[PET-OMat-S (machine-learned potential)] zinc-blende InP in F-43m, +1% biaxial strain in the (001) plane: ΔE vs. the undeformed cell = 1.273 meV/atom, average in-plane stress (σ_xx + σ_yy)/2 (tensile > 0) = 0.781 GPa
[DFT (PBEsol)] cubic Cu2O (dicopper oxide) in Pn-3m, No. 224, +1.5% uniaxial strain along [110] (remark: without LO-TO splitting): highest optical phonon frequency at Γ = 664 1/cm [measured: unstrained Cu2O (cuprite, Pn-3m): highest zone-centre phonon = 605 cm⁻¹ (single crystal, infrared reflectance with Kramers-Kronig transformation)]
[PBE+D3(BJ)] trigonal MgI2O6 in P3, No. 143, +1.6% biaxial strain in the (0001) plane: strain along the (0001) plane normal = -1.937 %
[PBE+D3] Au5Bi in R32: volume = 19.6 Å3/atom